Calculated properties

V10MnCuSi4 [I-42m], at 5 GPa by BEEF-vdW → cell volume per atom 12.4 Å3/atom
ordered SrSn0.75Si0.25 [Pmm2, #25], -3% uniaxial strain along [001] by DFT (LDA) → near-Fermi-level density of states (DOS, window half-width ≈ 0.2 eV) 0.405 states/eV per atom, energy difference ΔE with respect to the unstrained lattice 6.027 meV atom⁻¹, longitudinal stress in uniaxial tension (+) or compression (−) -2.213 GPa
TiGeSi2O8 [P3, #143] by PET-OMAD-S (machine-learned potential) → cell volume per atom 17.9 Å3/atom
Pb4ZnS4Se [R3m, #160] by DFT-r2SCAN → conduction-band effective mass 0.29 m₀
C16H11BrO [P2_1/c, #14], at 3 GPa by PBEsol+D3(BJ) → calculated bandgap energy 1.79 eV
manganese iron germanide (MnFeGe2) [P4/mmm, #123] by DFT-PBEsol → near-Fermi-level density of states (DOS, window half-width ≈ 0.2 eV) 0.776 states/eV per atom, average v_F 2.960 10⁵ m/s, spin polarization P close to the Fermi level -47.40 %, Hill-averaged shear modulus G_H 51.44 GPa, Hill Young's modulus E_H 141.5 GPa, stiffness matrix element C11 243.0 GPa
intermetallic Ta2IrAl3 [P6_3/mmc, #194] by r2SCAN-L → near-Fermi-level density of states (DOS, window half-width ≈ 0.4 eV) 0.526 states/eV per atom
C28F14O6 [P2_1/c, #14] by DFT (LDA) (remark: doubtful: it includes the strain energy of another functional's geometry) → formation energy per atom -0.74 eV atom⁻¹
CdAl2O4 [R3m] by DFT-HSE06 → calculated smallest direct gap 3.800 eV
tin telluride (Sn3Te4) [R-3m, #166], +1.5% biaxial strain in the (0001) plane by optB88-vdW → calculated bandgap energy 0.00 eV
BaTiO3 [Amm2], +3.6% shear strain between [001] and [010] by PBEsol+D3(BJ)-ATM (remark: doubtful) → direction-averaged hole mass m_h (harmonic mean) 1.175 m₀, energy difference ΔE with respect to the unstrained lattice 2.046 meV atom⁻¹, shear stress component 1.850 GPa
lanthanum lutetium vanadium oxide (LaLuV2O8) [I-4m2, #119] by DFT-r2SCAN → conduction-band effective mass 1.23 m₀
LiFeC2O6 [R-3] by DFT-HSE06 (remark: not the ground state) → direction-averaged hole mass m_h (harmonic mean) 2.304 m₀, maximum spin magnetic moment on a single atom 4.231 Bohr magnetons
tin rhenium sulfide (SnReS4) [C2/m, #12] by DFT (LDA) → magnetic moment per atom 0.09 μB per atom
intermetallic V2FeIr3 [Cmmm, #65] by TM (remark: doubtful: it includes the strain energy of another functional's geometry) → formation energy per atom -0.41 eV atom⁻¹
BN [Fmm2, #42] by rev-vdW-DF2 → cell volume per atom 8.9 Å3/atom; vs lab value: BN (F-43m): volume 5.91 Å³/atom (diffraction)